Calculations on trigonal PtPdTe₃Se (space group P3m1, No. 156) with HSE12s yield a density of states within about 0.2 eV of the Fermi level of 0.296 states/eV per atom.
Calculations on triclinic NiAg₂Cu₂Ir₂ (space group P1, No. 1) (P1 order with 46% unlike pairs) with hybrid DFT (HSE06) (remark: doubtful: it includes the strain energy of another functional's geometry) yield an energy relative to the Cm order with 82% unlike pairs of -139.4 meV/atom.
Calculations on orthorhombic CoSiPt₄ (space group Cmmm, No. 65) with DFT-PBEsol yield a density of 17.49 g/cm³, a mean distance to the nearest neighbour of 2.554 Å, a lattice constant a of 3.902 Å, a lattice constant b of 11.01 Å, a lattice constant c of 3.833 Å and a mean distance from the Si site to its 12 nearest neighbours of 2.623 Å.
With DFT (r2SCAN), we obtain for CrIn12 (space group Im-3) (remark: not the ground state; without LO-TO splitting) a top optical phonon of 122 cm-1.
Calculations on cubic HfPd₇ (space group Fm3̄m, No. 225) (at 4.5 GPa) with GFN1-xTB (tight binding) yield a volume of 16.3 Å³/atom.
Calculations on LaMn2GeSi (space group I4mm) with PET-OMat-S (machine-learned potential) (remark: without LO-TO splitting) yield a top optical phonon of 363 cm-1.
Calculations on PdSn3 (space group Pmmn) (+1% biaxial strain in the (001) plane) with DFT (r2SCAN) yield a volume of 23.6 Å³/atom. As measured, unstrained PdSn3 (Cmce) has a volume of 22.45 Å³/atom (diffraction).
Calculations on monoclinic TaNO (space group C2/m, No. 12) (+1.6% biaxial strain in the (100) plane) with DFT (r2SCAN) yield a volume of 13.7 Å³/atom. When unstrained TaNO (C2/m) is measured, the volume is 13.51 Å³/atom (diffraction).
With vdW-DF-cx, we obtain for trigonal Ta₂CSeTe (space group P3m1, No. 156) a volume of 18.3 Å³/atom.
Calculations on rhombohedral ScSiO (space group R3̄m, No. 166) with optB88-vdW yield an energy of formation of -2.30 eV/atom.
With CHGNet 0.3.0 (machine-learned potential), we obtain for tetragonal Fe₆GaTl (space group P4/mmm, No. 123) (+1.5% biaxial strain in the (001) plane) (remark: doubtful: it relaxed to a cell whose proportions differ from the given one's by over 8%) a volume of 13.5 Å³/atom.
With DFT (r2SCAN), we obtain for orthorhombic MgZnGa₂Al₂O₈ (space group Imm2, No. 44) a median energy of the optical transitions of 11.92 eV.